DFT results

At the HSE level, β-CuCNS [R3m] (-3% biaxial strain in the (10-10) plane) shows a calculated smallest valence-to-conduction band gap at the same k-point of 3.279 eV. In the lab, CuCNS (rhombohedral beta-CuCNS, R3m) shows a smallest direct gap of 3.84 eV (film, UV-vis absorption).
At the HSEsol level, pyrite-type GeN2 [Pa-3] (-1% biaxial strain in the (001) plane) shows a calculated smallest valence-to-conduction band gap at the same k-point of 4.521 eV.
According to TASK, BaSrAl4S4Se4 [C222] has a calculated smallest valence-to-conduction band gap at the same k-point of 5.250 eV.
According to r2SCANh, strontium metatantalate [P-31m] (+2.4% biaxial strain in the (10-10) plane, other dimensions held) has a calculated smallest valence-to-conduction band gap at the same k-point of 5.764 eV. In experiments on unstrained SrTa2O6 (orthorhombic, Pnma), the band gap is 4.4 eV.